Calculated properties

With DFT (r2SCAN), we obtain for the (10-10) surface plane of Ni-Au-Sn compound NiAuSn6 in R-3, #148 (t_film = 3.7 Å) (remark: doubtful) a density of electronic states g(E) within roughly 0.2 eV on either side of the Fermi level of 0.364 states/eV per atom.
Calculations on Hf on the Nb site (3-fold site) in hexagonal perovskite Nb4Ba5O15 (1 in every 4 substituted) with hybrid DFT (HSE06) yield a calculated largest eigenvalue gap in the neighborhood of the Fermi level of 2.898 eV, a calculated gap between the highest occupied and lowest unoccupied levels of 0.000 eV, a cell spin magnetic moment of 1 Bohr magnetons and a highest spin moment of any atom of 0.316 Bohr magnetons. Experiment gives undoped Nb4Ba5O15 (P-3m1) a band gap of 3.59 eV (powder, UV-vis diffuse reflectance).
With DFT-PBEsol, we obtain for Ca10N4Se3S in P1, #1 a transverse elastic wave velocity in the polycrystal of 3.073 km/s and a Debye temperature derived from elastic moduli of 370.0 K.
Calculations on a (100) slab of strontium silver gallium silicide (SrAg2GaSi) (thickness ≈ 9 Å, indices referred to the ordered cell, Pd substituted for the outermost Ag) with DFT (r2SCAN) yield a density of electronic states g(E) within roughly 0.2 eV on either side of the Fermi level of 0.472 states/eV per atom.
With rVV10, we obtain for an ultrathin sheet of HfP2O6F2 in P-3m1, #164 (3 monolayers) an E_vac − E_CBM of 3.4 eV.
With BEEF-vdW, we obtain for a neutral Cu interstitial in Sr-Cu compound SrCu12 in C2/m, #12 (Cu-rich environment, 26 atoms per supercell) (remark: doubtful: it includes the strain energy of another functional's geometry) a defect formation energy of 2.3 eV.
With hybrid DFT (HSE06), we obtain for ScKSeTe in R3m, #160 a calculated minimum direct band gap of 2.402 eV.
Calculations on hafnium ruthenium boride (Hf2Ru6B) in Fm-3m, #225 with hybrid DFT (HSE06) yield a density of electronic states g(E) within roughly 0.4 eV on either side of the Fermi level of 0.766 states/eV per atom.
With DFT (r2SCAN), we obtain for neutral F in an interstitial position in magnesium mercury zinc selenide (MgHgZnSe3) in P3m1, #156 (24-atom simulation cell) a calculated largest eigenvalue gap in the neighborhood of the Fermi level of 1.000 eV and a calculated gap between the highest occupied and lowest unoccupied levels of 0.000 eV.
With optB88-vdW, we obtain for S on the C site in LuB2C in Pbam, #55 (1 in every 8 substituted) a density of electronic states g(E) within roughly 0.4 eV on either side of the Fermi level of 0.196 states/eV per atom.
With DFT (r2SCAN), we obtain for a (001) slab of Ti-Co-Ga compound TiCoGa2 (thickness ≈ 9 Å, indices referred to the ordered cell, Al substituted for the outermost Ga) a WF of 4.0 eV.
With DFT (r2SCAN), we obtain for the Cr-Fe compound Cr4Fe5 in I4/mmm, #139 (remark: doubtful: the run may have ended in a false, metastable or unconverged electronic or spin state) a formation energy from the elements of 0.2 eV atom⁻¹.
Calculations on K2NH5 in Cm, #8 with DFT (r2SCAN) yield a bulk modulus B_0 of 12 GPa.
With DFT-PBEsol, we obtain for neutral Ga on the P site (site 4 of 7) in indium gallium aluminum phosphide (InGa4Al2P7) in R3m, #160 (42-atom simulation cell) (remark: doubtful: it relaxed to a cell whose proportions differ from the given one's by over 8%) a calculated largest eigenvalue gap in the neighborhood of the Fermi level of 0.511 eV and a calculated gap between the highest occupied and lowest unoccupied levels of 0.000 eV.
Calculations on the (100) surface of IrB in Cmcm (10.1 Å film) with MACE-MPA-0 (machine-learned potential) yield a surface energy of 2.2 J/m^2.
With DFT (r2SCAN), we obtain for neutral Ti on the Rh site in Al2RhIrFe2Ti2 in P-4m2, #115 (32-atom simulation cell) (remark: doubtful) an avg. 1NN radial relaxation around the defect (+ outward, − inward) of 0.036 angstrom and a maximum atomic displacement in the host lattice of 0.049 angstrom.